Calculated properties

- cesium chromium selenide CsCrSe$_{2}$ [R-3m], (11-20)-oriented surface, 7.7 Å thick: r²SCAN+rVV10 net moment 0.75 μB/atom
- rutile vanadium dioxide (1 0 1), 7.2 Å thick: DFT (PBEsol) net moment 0.33 μB/atom
- intermetallic GdCu (1 1 0) [Pm-3m], 14.6 Å thick: WC net moment 3.60 μB/atom
- scandium manganese germanide ScMnGe [P4/nmm], (0 0 1)-oriented surface, 6.7 Å thick: optB86b-vdW net moment 0.67 μB/atom
- intermetallic Ni$_{5}$Cu$_{4}$ (0 0 1) [I4/mmm], 7.0 Å thick: DFT (PBEsol) (remark: doubtful) net moment 0.28 μB/atom
- barium scandium titanium oxide Ba$_{3}$ScTi$_{2}$O$_{9}$ [P-3m1]: rMS-RPBEl net moment 0.00 μB/atom
- potassium nickel oxide K$_{2}$NiO$_{2}$, slab model of the (110) surface, ~11 Å thick, outermost Ni replaced by Fe: DFT (PBEsol) net moment 0.60 μB/atom
- tetragonal molybdenum dioxide: hybrid DFT (HSE06) net moment 0.67 μB/atom
- erbium copper germanide ErCuGe [P6$_{3}$mc]: hybrid DFT (HSE06) net moment 1.01 μB/atom
- rock-salt thulium monosulfide (0 0 1), 5.5 Å thick: PBEsol+SOC net moment 0.49 μB/atom
- intermetallic CrIr$_{2}$Rh (1 0 0) [Ama2], 8.5 Å thick: DFT (r2SCAN) net moment 0.43 μB/atom
- Cs2U2HfTiTe10 [P2/m]: MVS net moment 0.33 μB/atom
- intermetallic VRuCoGa [P4mm]: DFT (PBEsol) net moment 0.25 μB/atom; vs experiment: VRuCoGa (alloy, Pm-3m): saturation moment per atom 0.21 μB (5 K, VSM magnetisation isotherm up to 40 kOe)
- intermetallic MnNi$_{3}$Ga$_{2}$ [P-3m1]: DFT (r2SCAN) net moment 0.77 μB/atom
- intermetallic FeGa$_{2}$Al$_{6}$ (10-10) [P-62m], 12.1 Å thick: MS-B86bl net moment 0.12 μB/atom
- MoGe2O6 [C2/c], (001) surface, 7.9 Å film: HSEsol net moment 0.07 μB/atom
- Ba$_{2}$SnPbOs$_{2}$O$_{12}$ [C2]: DFT (r2SCAN) net moment 0.11 μB/atom
- Rh4Ni [R-3m]: DFT (r2SCAN) net moment 0.24 μB/atom
- Ir4CoAl5 [P4/mmm]: DFT (PBEsol) net moment 0.03 μB/atom
- intermetallic GdCd$_{2}$ [P6/mmm]: DFT (r2SCAN) net moment 2.59 μB/atom
- MoMn2Ga [Fm-3m], (110) surface, 4.1 Å film: DFT (r2SCAN) (remark: doubtful) net moment 1.45 μB/atom
- Mn2Rh3Si [Cmmm], (010) surface, 6.3 Å film: DFT (r2SCAN) net moment 1.53 μB/atom
- HCoOCl (11-20) [P6$_{3}$mc], 6.6 Å thick: hybrid DFT (HSE06) net moment 0.75 μB/atom
- iron arsenide Fe$_{3}$As [P6$_{3}$/mmc], (10-10)-oriented surface, 8.7 Å thick: hybrid DFT (HSE06) net moment 2.15 μB/atom
- magnesium ruthenium oxide MgRuO$_{4}$ [I4$_{1}$/a]: LAK net moment 0.33 μB/atom
- TaVGe [Pnma], (010) surface, 5.1 Å film: DFT (r2SCAN) net moment 0.50 μB/atom
- FeCo3 [I4/mmm]: DFT (PBEsol) net moment 1.82 μB/atom
- Ti3CoZn2 [P4/mmm], (110) surface, 8.5 Å film: DFT (r2SCAN) net moment 0.33 μB/atom
- iron gallium germanide FeGaGe [Fddd]: DFT (r2SCAN) net moment 0.49 μB/atom
- magnesium vanadium iodide Mg$_{2}$VI$_{6}$ [C2/m], two-dimensional (2D) nanosheet, 2-layer: DFT (LDA) net moment 0.33 μB/atom
- intermetallic ZrTiSn, slab model of the (001) surface, approximately 8 Å thick, indexed in the ordered unit cell, with Ga on the outermost Sn sites: DFT (PBEsol) net moment 0.34 μB/atom
- zirconium chromium germanide ZrCr$_{6}$Ge$_{6}$ [P6/mmm], (10-11)-oriented surface, 7.6 Å thick: r²SCAN+rVV10 (remark: doubtful) net moment 0.57 μB/atom